{"formula": "V2AlN", "sg": "P63/mmc", "case": "Vac_Al^×, 32-site supercell, all Δμ = 0 relative to the elemental phases", "xc": "r²SCAN", "ΔEf [eV]": 2.6}
{"formula": "β-Ti3Au", "case": "In_Ti, 1/24 substitution", "xc": "SevenNet-l3i5 (machine-learned potential)", "energy of substitution [eV]": 0.4}
{"formula": "VMo5Ge2", "sg": "P-4m2", "case": "neutral V vacancy, 32-atom cell, from the pure elements", "xc": "rMS-RPBEl", "remark": "doubtful: it includes the strain energy of another functional's geometry", "ΔEf [eV]": 2.8}
{"formula": "SrHN", "sg": "Pnma", "case": "(010) surface, 9.7 Å film", "xc": "r²SCAN", "theoretical band gap [eV]": 1.4}
{"formula": "CrSeI", "sg": "P21/m", "case": "freestanding sheet, 2 layers thick", "xc": "DFT-LDA", "valence band maximum below the vacuum level [eV]": 5.3}
{"formula": "TiMnO4", "sg": "Cccm", "xc": "HISS", "theoretical largest energy gap near the Fermi level [eV]": 3.850, "theoretical energy gap between occupied and unoccupied states [eV]": 3.850, "largest local magnetic moment (spin contribution) [μ_B]": 2.772}
{"formula": "Pd2Ag7", "sg": "P-31m", "case": "(0001) surface, 20.8 Å film", "xc": "GGA-PBEsol", "work function Φ [eV]": 4.6}
{"formula": "ordered In0.25Al0.75As0.75Sb0.25", "sg": "Cm", "case": "(010) surface, slab thickness = 4.2 Å", "xc": "DFT-LDA", "valence band maximum below the vacuum level [eV]": 5.5}
{"formula": "TaNb4Se2S2", "sg": "C2/m", "case": "(001) surface, slab thickness = 20.8 Å", "xc": "rev-vdW-DF2", "remark": "doubtful: it includes the strain energy of another functional's geometry", "surface energy per unit area [J/m2]": 0.9}
{"formula": "BaZn2Al2Ga3", "sg": "Cm", "xc": "WC", "theoretical band gap [eV]": 0.0}
{"formula": "Mn4VFeAl2", "sg": "P4/mmm", "xc": "r²SCAN", "remark": "doubtful", "mean atomic volume [Å³/atom]": 13}
{"formula": "LaRh4Sn6", "sg": "I-42m", "case": "(001) surface, 9.6 Å film", "xc": "r²SCAN+SOC", "DOS near EF (about ±0.2 eV) [states/eV per atom]": 0.489}
{"formula": "NaZnSO4F", "sg": "C2/c", "case": "V_S^×, supercell of 32 atoms", "xc": "AK13", "net spin magnetization integrated over the cell [μ_B]": 6, "largest local magnetic moment (spin contribution) [μ_B]": 1.338}
{"formula": "LaAuO", "sg": "R-3m", "xc": "GGA-PBEsol", "harmonic mean of the directional hole effective masses [m₀]": 0.986, "shear modulus (VRH average) [GPa]": 31.24, "Hill-averaged Young's modulus [GPa]": 84.19, "second-order elastic constant C11 [GPa]": 134.1, "second-order elastic constant C12 [GPa]": 77.30}
{"formula": "MgAu5Al", "sg": "P4/mmm", "case": "In_Au (12-fold site), 1/20 substitution", "xc": "PET-MAD-S 1.6 (machine-learned potential)", "energy of substitution [eV]": 0.3}
{"formula": "TiNb4Mo5", "sg": "P4/mmm", "case": "(101) surface, slab thickness = 12.5 Å", "xc": "GGA-PBEsol", "surface energy per unit area [J/m2]": 3.1}
{"formula": "gamma2-Cr5Al8", "case": "Ge_Al (next to 9 Al and 3 Cr), 1/16 substitution", "xc": "r²SCAN", "remark": "doubtful", "energy of substitution [eV]": 0.8}
{"formula": "IrNi2", "sg": "I4/mmm", "case": "(001) surface, slab thickness = 20.6 Å", "xc": "HSE", "theoretical band gap [eV]": 0.0}
{"formula": "TaMoReSe6", "sg": "Cm", "case": "freestanding sheet, 2 layers thick", "xc": "r²SCAN+D3(BJ)", "theoretical smallest valence-to-conduction band gap at the same k-point [eV]": 1.043}
{"formula": "ordered Ta0.375Nb0.625P", "sg": "P1", "case": "Nb_Ta^× (site 1 of 2), supercell of 32 atoms", "xc": "r²SCAN", "average outward relaxation of the first-neighbor shell around the defect [Å]": 0.004, "maximum change in position of a host atom [Å]": 0.007}
{"formula": "Pt2Sn3", "sg": "P63/mmc", "case": "Ag substituting for Sn (10-fold site), 16.7% Ag", "xc": "mTASK", "DOS near EF (about ±0.4 eV) [states/eV per atom]": 0.297}
{"formula": "CoPt5Ni4", "sg": "P4/mmm", "case": "(110) surface, slab thickness = 7.6 Å", "xc": "HSE", "magnetization M [Bohr magnetons per atom]": 0.8}
{"formula": "cubic RbCdF3", "sg": "Pm-3m", "xc": "GGA-PBEsol", "total (electronic + ionic) dielectric constant": 17}
{"formula": "La3Bi2Te", "sg": "Immm", "xc": "DFT-LDA", "theoretical band gap [eV]": 0.0}
{"formula": "Sc3CoZn2", "sg": "P4/mmm", "case": "(110) surface, slab thickness = 9.0 Å", "xc": "BEEF-vdW", "theoretical band gap [eV]": 0.0}
{"formula": "Sr3Sc4O9", "sg": "R3", "case": "Ca_Sc (site 2 of 4), 1/8 substitution", "xc": "RS-DDH", "theoretical largest energy gap near the Fermi level [eV]": 4.302, "theoretical energy gap between occupied and unoccupied states [eV]": 1.244, "net spin magnetization integrated over the cell [μ_B]": 1, "largest local magnetic moment (spin contribution) [μ_B]": 0.332}
{"formula": "ZrPd2Al5", "case": "(100) slab, ca. 10 Å thick, in the ordered crystal's own setting, outermost Al sites occupied by In", "xc": "BEEF-vdW", "work function Φ [eV]": 4.4}
{"formula": "Ca2LaGa6", "sg": "P-31m", "xc": "HSE", "DOS near EF (about ±0.4 eV) [states/eV per atom]": 0.366}
{"formula": "ScTa2Ga4", "sg": "I4/mmm", "case": "(101) surface, slab thickness = 4.2 Å", "xc": "GGA-PBEsol", "surface energy per unit area [J/m2]": 1.7}
{"formula": "ordered Cd0.25Zn0.75Se0.75Te0.25", "sg": "P3m1", "case": "(11-20) surface, slab thickness = 4.1 Å", "xc": "HSE", "theoretical smallest valence-to-conduction band gap at the same k-point [eV]": 3.479}
{"formula": "Ba2WO5", "sg": "Pnma", "case": "Sb_W, 1/4 substitution", "xc": "r²SCAN+rVV10", "theoretical largest energy gap near the Fermi level [eV]": 2.945, "theoretical energy gap between occupied and unoccupied states [eV]": 0.000, "experiment": "undoped Ba2WO5 (Pnma): band gap 3.9 eV (powder, UV-vis diffuse reflectance)"}
{"formula": "Nb3WMo2", "sg": "Cm", "xc": "GGA-PBEsol", "mean atomic volume [Å³/atom]": 16}